Computed values

* GeSi2N4 [Cc]: DFT-PBE lattice parameter a 6.578 angstrom, unit-cell edge length b 9.393 angstrom, c 5.721 angstrom, D_calc 4.239 g/cm3, avg. NN distance rNN 1.762 angstrom, lattice parameter β (conventional cell) 125.0 degrees
* ordered Hf0.5Ti0.5O2 [P-4m2], at a pressure of 3 GPa: DFT (r2SCAN) lattice parameter a 3.464 angstrom, c 5.116 angstrom, D_calc 7.854 g/cm3, avg. NN distance rNN 1.974 angstrom, minimum first-shell distance around Ti 1.951 angstrom, largest Ti–ligand distance in the first coordination shell 1.951 angstrom [experiment: Hf0.5Ti0.5O2 (Pbcn) at ambient pressure: density 7.21 g/cm³]
* NbNi9Ga2 [P4/mmm], -2% biaxial strain in the (001) plane: DFT-PBEsol lattice parameter a 3.505 angstrom, c 10.83 angstrom, D_calc 9.496 g/cm3, avg. NN distance rNN 2.477 angstrom, minimum first-shell distance around Nb 2.478 angstrom, largest Nb–ligand distance in the first coordination shell 2.540 angstrom
* K3GdV2O8 [P-3m1]: PBE+U lattice parameter a 6.060 angstrom, c 7.723 angstrom
* Pd7Ga3 [C2/m], (001) biaxial strain, ε = -3%: DFT (r2SCAN) lattice parameter a 13.21 angstrom, unit-cell edge length b 3.946 angstrom, c 5.677 angstrom, D_calc 11.02 g/cm3, avg. NN distance rNN 2.492 angstrom, minimum first-shell distance around Ga 2.468 angstrom [experiment: Pd7Ga3 (C2/m): a = 13.595, b = 4.055, c = 5.443 Å (powder XRD, on the paper's own axes)]
* HfTi2Si2 [I4/mmm], +1.2% biaxial strain in the (110) plane: DFT-PBE lattice parameter a 3.799 angstrom, c 11.64 angstrom, D_calc 6.533 g/cm3, avg. NN distance rNN 2.539 angstrom, minimum first-shell distance around Ti 2.586 angstrom, largest Ti–ligand distance in the first coordination shell 2.714 angstrom
* MoSeTe [P2_1/m], (001) biaxial strain, ε = -1.6%: PBE+D3(BJ) lattice parameter a 6.189 angstrom, unit-cell edge length b 3.232 angstrom, c 13.44 angstrom, D_calc 7.571 g/cm3, avg. NN distance rNN 2.599 angstrom, minimum first-shell distance around Mo 2.492 angstrom
* LaTaO2S2 [R-3m]: DFT-PBEsol lattice parameter a 3.720 angstrom, c 25.74 angstrom, D_calc 6.717 g/cm3, avg. NN distance rNN 2.394 angstrom
* ZrCrGe2 [Immm]: DFT-PBE lattice parameter a 5.261 angstrom, unit-cell edge length b 8.197 angstrom, c 17.88 angstrom
* MgCdZnO3 [P3m1], uniaxial strain ∥ [1-100]: +0.75%: DFT-PBE lattice parameter a 3.153 angstrom, c 7.782 angstrom, D_calc 6.233 g/cm3, avg. NN distance rNN 2.189 angstrom, minimum first-shell distance around Mg 2.147 angstrom, largest Mg–ligand distance in the first coordination shell 2.174 angstrom
* CoVSe4 [Cmmm], at a pressure of 5 GPa: DFT (LDA) lattice parameter a 7.741 angstrom, unit-cell edge length b 7.904 angstrom, c 3.415 angstrom, D_calc 6.766 g/cm3, avg. NN distance rNN 2.299 angstrom
* W3Ag2 [Fmmm], (100) biaxial strain, ε = +2.4%: DFT-PBEsol lattice parameter a 3.088 angstrom, unit-cell edge length b 4.550 angstrom, c 23.40 angstrom, D_calc 15.50 g/cm3, avg. NN distance rNN 2.721 angstrom, minimum first-shell distance around Ag 2.749 angstrom